According to GGA-PBE, rutile SnO2 (P42/mnm) has a formation energy per atom of -1.64 eV atom⁻¹. In experiments on it, the formation enthalpy is -138.8 kcal/mol (rutile).
At the PBE+U level, Cr1 Li1 O3 Rb1 (Cmcm) shows a net spin moment of 0.33 μB per atom.
According to GGA-PBE, As2 Ga8 P3 Sb3 (Pm) has an a-axis lattice constant of 7.139 Å, a b lattice parameter of 8.250 Å, a lattice parameter c of 7.145 Å, a calculated density of 4.876 g/cm3, a mean nearest-neighbour distance of 2.468 Å and an interaxial angle β in the conventional cell of 109.4 degrees.
According to SevenNet-0 (machine-learned potential), Bi2 Co1 O6 Sn1 (R3) has a single-crystal elastic constant C44 of 30.20 GPa, a ν_VRH of 0.346, a longitudinal acoustic velocity (polycrystalline average) of 3.835 km s⁻¹, a polycrystalline shear wave velocity of 1.862 km s⁻¹ and a Debye temperature from elastic constants of 259.1 K.
According to EAM (force field), Co1 Fe1 Ni2 (R3m) (at 6 GPa) has a volume of 10.8 Å³ per atom.
At the PBE+D4 level, a nanosheet of Sb2 Te3 (both in-plane lattice constants changed by +2%) shows an ionization potential (IP) of 5.04 eV.
According to MACE-MPA-0 (machine-learned potential), Ni3 Pd1 (P-6m2) has a compression modulus of 194 GPa.
At the PW91 level, hexagonal LiIO3 (+2% equibiaxial strain in (0001)) shows a strain-induced change in total energy of 3.679 meV per atom and an average in-plane stress (tensile positive) of 2.276 GPa.
At the PET-MAD-S 1.6 (machine-learned potential) level, a nanosheet of Se1 Te1 W1 shows an average in-plane Young's modulus of the sheet of 80.89 N/m.
According to rVV10, SiGe (P3m1) has a hole effective mass (harmonic mean over directions) of 0.086 m0.
At the r²SCAN level, Mg3Cd3Zn2O8 (Pmm2) shows a longest Mg–neighbour distance in the first coordination sphere of 2.304 Å.
At the GGA-PBE level, C7 Ta5 W2 (R-3m) (+1.5% equibiaxial strain in (0001)) shows a density of states within about 0.4 eV of the Fermi energy of 0.374 states/eV per atom, a strain-induced change in total energy of 8.858 meV per atom and an average in-plane stress (tensile positive) of 8.441 GPa.
At the GGA-PBEsol level, O6 Pb2 Sb1 Sc1 (P4/mmm) (uniaxial strain ε = -3% along [110]) shows a mean ε_trans of 0.779 %.
At the TPSS level, F1 H1 Sr1 (F-43m) shows a hole effective mass (harmonic mean over directions) of 5.683 m0.
According to TPSS, ThCr2Si2-type SrCo2P2 has a density of states within about 0.2 eV of the Fermi energy of 0.627 states/eV per atom, a spin polarisation near the Fermi level of 34.38 % and a max. atomic spin moment ms of 0.400 Bohr magnetons.
At the GGA-PBEsol level, greenockite (CdS) (remark: without LO-TO splitting) shows a highest Γ-point phonon frequency of 297 cm^-1. When CdS (F-43m) is measured, the highest zone-centre phonon is 246 cm⁻¹ (film, 4.1 nm, 100 K, in situ resonant Raman).
At the GW (G₀W₀@PBE) level, LiNO3 (R3m) shows a computed band-gap energy of 6.76 eV.
According to GFN1-xTB (tight binding), InGaN2 (Cm) (+1% uniaxial strain along [001], other dimensions held) has a strain-induced change in total energy of 0.626 meV per atom and a uniaxial stress (tension positive) of 1.340 GPa.
According to r²SCAN, eta-Hf3N2 (-1% equibiaxial strain in (0001)) has a density of states within about 0.2 eV of the Fermi energy of 0.262 states/eV per atom, a strain-induced change in total energy of 4.431 meV per atom and an average in-plane stress (tensile positive) of -5.054 GPa.
At the r2SCAN+rVV10 level, In8MoSSe6 (P3m1) shows a calculated density of 5.647 g/cm3, a mean nearest-neighbour distance of 2.621 Å, an a-axis lattice constant of 3.967 Å, a lattice parameter c of 32.81 Å and a mean distance d_avg of the 3 nearest atoms from the Mo site of 2.462 Å.
At the PET-OMat-S (machine-learned potential) level, Cs1 I6 Rb1 Sn2 (P4/mmm) shows a volume of 49.7 Å³ per atom.
At the PET-OMAD-S (machine-learned potential) level, Cu2 Pb1 Se4 Sr1 (Ama2) shows a lowest zone-center optical phonon frequency (negative if imaginary) of 34.65 cm^-1.
According to r²SCAN, willemite-II Si3N4 (uniaxial strain ε = -1% along [111]) has a strain-induced change in total energy of 1.635 meV per atom and a uniaxial stress (tension positive) of -5.506 GPa.
According to r²SCAN, Ga1 Ge1 In1 O4 (R3m) has a formation energy per atom of -1.54 eV atom⁻¹.
According to GGA-PBE, Pt1 Si1 Ti1 (Pnma) has a volume of 15.0 Å³ per atom.
According to SCAN, YAlO3 (R32) has a formation energy per atom of -3.48 eV atom⁻¹. When YAlO3 (perovskite, Pnma) is measured, the formation enthalpy is -1813.4 kJ/mol (298 K).
At the GGA-PBEsol level, Al2 Ga1 In1 O6 (R3) shows an a-axis lattice constant of 5.031 Å, a lattice parameter c of 13.42 Å, a calculated density of 5.663 g/cm3 and a mean nearest-neighbour distance of 1.922 Å.
According to GGA-PBEsol, PtGe4 (Ccce) has a volume of 17.5 Å³ per atom.
According to HSE, a nanosheet of Ge1 Se1 (both in-plane lattice constants changed by +3%) has a computed band-gap energy of 1.79 eV.
According to r²SCAN, Ge3Sn2C3 (P3m1) (at 4 GPa) has a density of states within about 0.2 eV of the Fermi energy of 0.284 states/eV per atom.
At the GGA-PBE level, A-type Y2O3 (P-3m1) shows a volume of 13.8 Å³ per atom. Experiment gives Y2O3 (Ia-3) a volume of 14.90 Å³/atom (295 K, diffraction).
According to revPBE, Fe1 W1 (Cmmm) has a density of states within about 0.4 eV of the Fermi energy of 0.744 states/eV per atom and a max. atomic spin moment ms of 2.047 Bohr magnetons.